First-principles data

Mg$_{2}$TiO$_{4}$ (#164); PBEsol; atomic volume: 11.3 Å3/atom
Lu$_{2}$ZrO$_{5}$ (#15); SevenNet-l3i5 (machine-learned potential); atomic volume: 13.9 Å3/atom
In$_{2}$SnTeO$_{8}$ (#65); PBEsol (remark: doubtful); orientationally averaged electronic relative permittivity ε$_{r}$,∞: 4.866; polarization-averaged long-wavelength refractive index: 2.206
gray As, -1% axial strain in the [11$\bar{2}$0] direction; HSE06+D3(BJ); atomic volume: 20.1 Å3/atom [experiment: unstrained As (R-3m): volume 21.30 Å³/atom (4 K, diffraction)]
In3Zn2Sn (P4/mmm); SOGGA; ΔH$_{f}$: 0.08 eV atom⁻¹
Au$_{3}$Cu$_{5}$ (#65); r2SCAN+SOC; atomic volume: 13.8 Å3/atom
Sc2TiZnN (P4/mmm); r2SCAN; density of electronic states g(E) within roughly 0.2 eV on either side of the Fermi level: 0.443 states/eV per atom; orientationally averaged unscreened plasma frequency: 2.959 eV; in-plane Drude plasma frequency: 2.617 eV; Drude plasma energy ħω_p along the c axis: 3.545 eV; (ρλ)_avg over directions: 19.96 10⁻¹⁶ Ω m²; basal-plane ρλ: 24.86 10⁻¹⁶ Ω m²
AgAs (#164); PET-OMat-S (machine-learned potential); ΔH$_{f}$: 0.18 eV atom⁻¹